We ran HSEsol on trigonal sodium zinc cobalt hydride NaZnCoH6 [P312] and found that its calculated direct band gap is 3.819 eV and its hole effective mass (harmonic mean over directions) is 0.679 m₀.
We ran optB88-vdW on triclinic C2H6N10S2 [P-1] (+0.5% biaxial strain in the (001) plane) and found that its calculated direct band gap is 2.320 eV.
We ran r2SCAN0 on monoclinic Al2Ga4N5P [Cm] (at 6 GPa) and found that its calculated direct band gap is 2.105 eV and its median photon energy hν for optical transitions is 9.045 eV.
We ran HSE06 on MgCd2F6 [P-31m] (on the lattice of MgZn2F6) and found that its calculated direct band gap is 6.900 eV.
We ran AM05 on orthorhombic Bi2WO6 (bismuth tungstate) [Aea2] (+2% biaxial strain in the (100) plane) and found that its calculated direct band gap is 2.579 eV.
We ran HSE06 on GeSi5 [C222] (-1.5% biaxial strain in the (001) plane) and found that its calculated direct band gap is 1.054 eV, its hole effective mass (harmonic mean over directions) is 0.206 m₀, its energy relative to the unstrained structure is 5.439 meV atom⁻¹ and its mean in-plane stress (negative in compression) is -2.825 GPa.
When Hg2Cd3Se4Te [Imm2] (+2% biaxial strain in the (100) plane, other dimensions held) is calculated with r²SCAN (remark: doubtful: the gap is so narrow that the bands may be crossed or inverted), the calculated direct band gap is 0.069 eV.
We ran r²SCAN on tetragonal GeO8ScSiTa [I-4m2] (+2.4% biaxial strain in the (001) plane, other dimensions held) and found that its calculated direct band gap is 4.292 eV.
We ran HSE12s on rhombohedral rubidium indium bismuth hydride RbInBiH [R3m] and found that its calculated direct band gap is 0.439 eV.
When monoclinic C6Cl2FN3O6 [C2] (at 1.5 GPa) is calculated with CAM-B3LYP, the calculated direct band gap is 6.671 eV.
When alpha-cristobalite germanium dioxide is calculated with DD-r2SCANH, the calculated direct band gap is 7.884 eV. In experiments on GeO2 (rutile, P42/mnm), the band gap is 4.68 eV (10 K, optical absorption).
We ran HSE06 on monoclinic Ir2SSeSn2 [Pc] (-2.4% biaxial strain in the (010) plane) and found that its calculated direct band gap is 1.493 eV, its energy relative to the unstrained structure is 21.88 meV atom⁻¹ and its mean in-plane stress (negative in compression) is -7.803 GPa.
We ran r2SCAN50 on monoclinic Al8As4GaInP6 [Pm] (+1.5% biaxial strain in the (001) plane, other dimensions held) and found that its calculated direct band gap is 4.307 eV.
When orthorhombic Cl2Cs3ORb [Immm] is calculated with HSE06, the calculated direct band gap is 1.730 eV.
We ran HSE06 on orthorhombic AgAu2CuIn4Te8 [Amm2] (+3% biaxial strain in the (001) plane, other dimensions held) and found that its calculated direct band gap is 0.184 eV.
We ran TASK on monoclinic C2I4O2Pt2 [C2/c] (at 2 GPa) and found that its calculated direct band gap is 2.143 eV.
We ran rev-vdW-DF2 on orthorhombic C4FeO4 [Ibam] and found that its calculated direct band gap is 2.038 eV.
When orthorhombic strontium magnesium oxide SrMg2O3 [Immm] (on the lattice of BaMg2O3) is calculated with SCAN0, the calculated direct band gap is 5.654 eV.
We ran Hartree-Fock on rhombohedral cadmium mercury zinc telluride CdHg3Zn3Te7 [R3m] (+2.4% biaxial strain in the (0001) plane) and found that its calculated direct band gap is 6.276 eV.
When triclinic Br4C4S3 [P-1] (-1.5% biaxial strain in the (010) plane) is calculated with DSH, the calculated direct band gap is 3.960 eV.
We ran M06-2X on orthorhombic Au2BaGeS2Se2 [P21212] and found that its calculated direct band gap is 3.731 eV.
When In3GaN4 [R-3m] (at 5 GPa) is calculated with HSE06, the calculated direct band gap is 1.749 eV.
When wakefieldite (yttrium orthovanadate) (+2% biaxial strain in the (100) plane, other dimensions held) is calculated with HSE06, the calculated direct band gap is 4.487 eV, the hole effective mass (harmonic mean over directions) is 4.217 m₀ and the mean in-plane stress (negative in compression) is 6.558 GPa. In experiments on unstrained YVO4 (I41/amd), the band gap is 3.7 eV (host lattice of activated phosphor).
When beta-Ge3N4 [P63/m] is calculated with MS0, the calculated direct band gap is 2.638 eV.
When orthorhombic ruthenium antimonide RuSb4 [C2221] is calculated with HSE12s+SOC, the calculated direct band gap is 0.871 eV.
We ran MN15-L on monoclinic cadmium tantalum nitride Cd2TaN3 [C2/m] (+2.4% uniaxial strain along [100]) and found that its calculated direct band gap is 1.554 eV.
We ran r²SCAN on Na4KI5 [R-3m] and found that its calculated direct band gap is 4.420 eV.
We ran DD-RSH-CAM on C6H2B2Cl2O4 [P-1] and found that its calculated direct band gap is 6.409 eV.
We ran HSEsol on γ-lead tetragermanate (+3.6% uniaxial strain along [100], other dimensions held) and found that its calculated direct band gap is 5.276 eV.
When triclinic calcium magnesium molybdenum nitride CaMgMo2N6 [P1] (+1% biaxial strain in the (010) plane) is calculated with SCAN, the calculated direct band gap is 0.503 eV.
When RhSnTe [P21/c] is calculated with HSE06, the calculated direct band gap is 0.692 eV and the median photon energy hν for optical transitions is 2.586 eV.
When rhombohedral thallium lithium bismuth chloride TlLi2BiCl6 [R-3] (at 2 GPa) is calculated with HSE06, the calculated direct band gap is 4.020 eV and the hole effective mass (harmonic mean over directions) is 0.642 m₀.